Simulation summary

Crystal	Symmetry	System	Functional	Remark	Result	measured
ZrTiSn2	Pmn2_1, no. 31	substitutional Pb impurity at the Sn site (10-fold site), substituted fraction x = 1/16	r²SCAN+SOC	-	DOS within ~0.4 eV of EF 0.501 states/eV per atom	-
HfZr2Ni3Al3	Amm2, no. 38	-	SevenNet-l3i5 (machine-learned potential)	-	Hill-averaged shear modulus GH 22.69 GPa; VRH Young's modulus 64.59 GPa	-
InGa5AsSb5	Cm	-	PBE	-	V/N 29.9 Å³/atom	-
Hf2ZrS4Se2	C2/m, no. 12	nanosheet, thickness of 2 layers	PBE+D3(BJ)	-	direction-averaged hole mass mh (harmonic mean) 0.221 m_e	-
Hf3SSe5	R3, no. 146	nanosheet, thickness of 2 layers	rSCAN	-	electron affinity χ 5.05 eV	-
GeSi2N4	P21/m	neutral Cu interstitial, 28-atom cell, from the pure elements	vdW-DF-cx	doubtful: it includes the strain energy of another functional's geometry	defect formation energy 3.56 eV	-
BiSb3Se4Te2	-	substitutional I impurity at the Se site (site 4 of 4) in a sheet, substituted fraction x = 1/8	PBEsol	doubtful	workfunction 4.63 eV	-
GaSnTe2	P4/mmm	neutral Ga vacancy, 32-atom cell	LDA	-	DOS within ~0.4 eV of EF 0.472 states/eV per atom	-
HfTiC2	R-3m	neutral Ti-on-Hf antisite, 28-atom cell, from the pure elements	PBE	-	defect formation energy 0.32 eV	-
PbSn4Se5	I4/mmm, no. 139	-	PBEsol	-	formation energy -0.47 eV/atom	-
BiSb3STe5	Cm	neutral Te vacancy (site 1 of 5), 30-atom cell	PBE+D3(BJ)	-	computed energy separation between the highest filled and lowest empty states 0.145 eV	-
TaW2Mo3 (010)	Cmm2, no. 35	6.7 Å thick film	vdW-DF-cx	doubtful: it includes the strain energy of another functional's geometry	surface energy 3.56 J m-2	-
LaPb3	P4/mmm, no. 123	neutral H in an interstitial position, 32-atom supercell at +1% (001) epitaxial strain	r²SCAN	-	DOS within ~0.4 eV of EF 0.562 states/eV per atom	-
ZrWGa6	C2/m, no. 12	-	PET-OMat-S (machine-learned potential)	-	Hill-averaged shear modulus GH 66.87 GPa; VRH Young's modulus 167.2 GPa	-
Ga2PAs	P-4m2, no. 115	neutral P vacancy, vs. pure elements, 32 atoms/cell	rSCAN	doubtful: it includes the strain energy of another functional's geometry	defect formation energy 3.80 eV	-
WSeTe	P6_3mc, no. 186	substitutional Cl impurity at the Se site, substituted fraction x = 1/8	PBE+D3(BJ)	-	unit-cell edge length a 3.371 angstrom; unit cell dimension c 13.25 angstrom; ⟨d⟩ from the doped site to its 3 NNs 2.504 angstrom; volume change per atom -0.870 %	-
RuCoAl2	Fm-3m, no. 225	substitutional Zn impurity at the Ru site, substituted fraction x = 1/8	r²SCAN	-	DOS within ~0.4 eV of EF 0.309 states/eV per atom	-
Si4Ge3C	Pm, no. 6	-	PBE	-	DOS within ~0.4 eV of EF 0.146 states/eV per atom; mixing energy relative to SiGe and SiC in the Ama2 structure 94.89 meV/atom	-
HfTiN2 (010)	Pmmn, no. 59	8.8 Å thick film	PBEsol	-	average nearest-neighbor distance 2.099 angstrom; film thickness (nucleus to nucleus) 6.657 angstrom; shortest nearest-neighbor distance 2.007 angstrom	-
HgAg3 (111)	Pm-3m, no. 221	9.4 Å thick film	SevenNet-0 (machine-learned potential)	-	surface energy 0.51 J m-2	-
LuLaPt2Bi2	R3m, no. 160	neutral La on the Pt site (next to 4 Bi, 1 La and 3 Lu), vs. pure elements, 24 atoms/cell	PET-OMat-S (machine-learned potential)	-	defect formation energy 4.60 eV	-
CsCl-type MgPd	Pm-3m, no. 221	-	PBEsol	-	V/N 15.6 Å³/atom	volume = 15.19 Å³/atom (diffraction)
Bi2O2Se	I4/mmm, no. 139	substitutional N impurity at the O site, substituted fraction x = 1/10	LDA	doubtful: the moment doesn't fit the electron count, so bands are partly filled on this k-mesh	total spin magnetic moment of the cell 0.858 Bohr magnetons; largest single-site spin moment (m_max) 0.111 Bohr magnetons	-
KCoMnAs2	I-4m2, no. 119	neutral Co vacancy, 25 atoms/cell	PBEsol	doubtful	DOS within ~0.4 eV of EF 0.540 states/eV per atom; spin polarisation in the vicinity of the Fermi level -20.73 %; total spin magnetic moment of the cell 7.087 Bohr magnetons; largest single-site spin moment (m_max) 2.074 Bohr magnetons	-